DFT results

SevenNet-l3i5 (machine-learned potential) predicts that a (110) slab of LaAgZn$_2$ [Fm-3m, No. 225] (4.8 Å film) has a surface energy of 0.4 J/m².
DFT (PBEsol) gives Ru2Ni6Si3Ge [Pm] a density of states within about 0.4 eV of the Fermi level of 0.608 states/eV per atom and an energy of mixing from RuNi3Ge2 and RuNi3Si2 in the Pmc21 structure of -5.274 meV/atom.
HSE06 hybrid DFT gives Y$_2$Rh$_4$AlGe$_3$ [P-4m2, No. 115] a density of states within about 0.4 eV of the Fermi level of 0.476 states/eV per atom.
DFT (PBEsol) gives Cu3Ni3Sn2 [Pm] a density of states within about 0.4 eV of the Fermi level of 0.507 states/eV per atom and an energy of mixing from Cu3Sn and Ni3Sn in the Pmmn structure of 1.961 meV/atom.
r²SCAN+D3(BJ) predicts that a (0001) slab of V$_2$Ru [P-3m1, No. 164] (13.3 Å film) has a work function of 4.0 eV.
r2SCAN meta-GGA predicts that neutral V$_\text{O}$ in BiSO [I4/mmm, No. 139] (30-atom cell) has a mean outward shift of the defect site's first shell of neighbours of -0.006 Å and a largest shift of a host atom of 0.058 Å.
DFT (PBEsol) predicts that the (11-20) surface of In4GaAs3Sb2 [R3m] (8.7 Å film) has a surface energy of 0.4 J/m².
DFT (PBEsol) gives Se substituting for O (next to 1 Nb and 2 Sc) in wolframite-type ScNbO4 [P2/c] (1 in 16) a lattice constant a of 4.976 Å, a lattice constant b of 5.845 Å, a lattice constant c of 5.135 Å, a mean distance from the doped site to its 3 nearest neighbours of 2.544 Å and a change in volume per atom of 7.506 %.
DFT (PBEsol) predicts that F$_\text{O}$ (next to 3 Cd and 1 Cu) in CuCdZn$_2$O$_4$ [P3m1, No. 156] (25% F) has a density of states within about 0.4 eV of the Fermi level of 0.237 states/eV per atom, a net spin moment of the cell of 0.000 μB and a largest spin moment on one atom of 0.000 μB.
rev-vdW-DF2 gives a (010) slab of OsBiSe [P2$_1$/c, No. 14] (6.4 Å film) an ionization potential of 4.6 eV.
SCAN gives Hg4PoTe3 [Pm-3m] (remark: doubtful: it includes the strain energy of another functional's geometry) an energy of formation of 0.0 eV per atom.
r2SCAN meta-GGA predicts that Cu$_\text{Au}$ in Ti$_4$AuC$_2$As [P-6m2, No. 187] (1 in 4) has a substitution energy of 1.1 eV.
r²SCAN+rVV10 gives Sn$_4$O$_3$Se$_3$Te$_2$ [Pm, No. 6] a volume of 24 Å³ per atom.
r2SCAN meta-GGA gives P$_\text{Te}$ (site 4 of 5) in Ge$_6$STe$_5$ [P1, No. 1] (1 in 10) a lattice constant a of 4.047 Å, a lattice constant b of 7.801 Å, a lattice constant c of 10.73 Å, a mean distance from the doped site to its 6 nearest neighbours of 2.889 Å and a change in volume per atom of -3.144 %.
r²SCAN+D3(BJ) gives a (010) slab of ZnGePAs [Cc, No. 9] (7.8 Å film) an electron affinity of 4.6 eV.
HSE06 hybrid DFT predicts that BaMgAsH [P4/nmm] has a theoretical smallest direct gap of 2.128 eV.
MACE-MPA-0 (machine-learned potential) gives pyrite-type PdS2 [Pa-3] a volume of 17 Å³ per atom. In the lab, PdS2 (Pbca) shows a volume of 18.99 Å³/atom (diffraction).
r2SCAN meta-GGA gives neutral V$_\text{O}$ (next to 2 Ta) in Ba$_3$FeTa$_2$O$_9$ [P-3m1, No. 164] (30-atom cell, from the pure elements) (remark: doubtful: the reference from which the result counts may be unsound) a defect formation energy of 6.6 eV.
r2SCAN meta-GGA predicts that 1T-ZrTe2 [P-3m1] has a density of states within about 0.4 eV of the Fermi level of 0.233 states/eV per atom.
HSE12 predicts that a (11-20) slab of Be$_6$NiZn [R-3m, No. 166] (7.3 Å film) (remark: doubtful: it includes the strain energy of another functional's geometry) has a surface energy of 1.8 J/m².
r2SCAN meta-GGA gives ZrTi$_2$Pt$_2$NiGe$_3$ [Cm, No. 8] a mean electron mass of 1.20 electron masses.
r²SCAN+rVV10 gives a (110) slab of ordered Sr$_{0.5}$Ca$_{2.5}$Zn$_2$ [P4/mmm, No. 123] (10.4 Å film) (remark: doubtful: it includes the strain energy of another functional's geometry) a surface energy of 0.7 J/m².
r²SCAN-L predicts that Bi$_\text{Y}$ (next to 5 P and 1 Se) in Y$_4$P$_3$Se [I4/mmm, No. 139] (1 in 16) has a density of states within about 0.4 eV of the Fermi level of 0.224 states/eV per atom.
DFT (PBEsol) gives a (110) slab of δ-lithium aluminate (5.5 Å film) an ionization potential of 6.0 eV.
MACE-MPA-0 (machine-learned potential) predicts that Ba$_2$Ir$_2$S$_3$O [Pm, No. 6] has an elastic Debye temperature of 183.2 K.
HISS gives a (11-20) slab of ZnInAsSe [R3m, No. 160] (8.3 Å film) an ionization potential of 6.0 eV.
WC predicts that PdAu3Cu2In3 [P-62m] has a density of states within about 0.4 eV of the Fermi level of 0.340 states/eV per atom.
r²SCAN+rVV10 predicts that Mg$_\text{Bi}$ in SrBi$_2$O$_6$ [P-31m, No. 162] (1 in 6) has a net spin moment of the cell of 3 μB and a largest spin moment on one atom of 0.468 μB.
r²SCAN+SOC predicts that a (100) slab of AuTlS$_2$ [P4/mbm, No. 127] (14.8 Å film) has a surface energy of 0.2 J/m².
r²SCAN+SOC predicts that the (100) surface of Zr2WSi2 [P4/mbm] (10.0 Å film) has a density of states within about 0.2 eV of the Fermi level of 0.713 states/eV per atom.
r2SCAN meta-GGA predicts that a neutral Te-on-Se antisite in Ca2SeTe [P4/mmm] (32-atom cell) has a mean outward shift of the defect site's first shell of neighbours of 0.098 Å and a largest shift of a host atom of 0.103 Å.
DFT-LDA predicts that a sheet of Cu$_2$SnCl$_6$ has an ionization potential of 6.0 eV.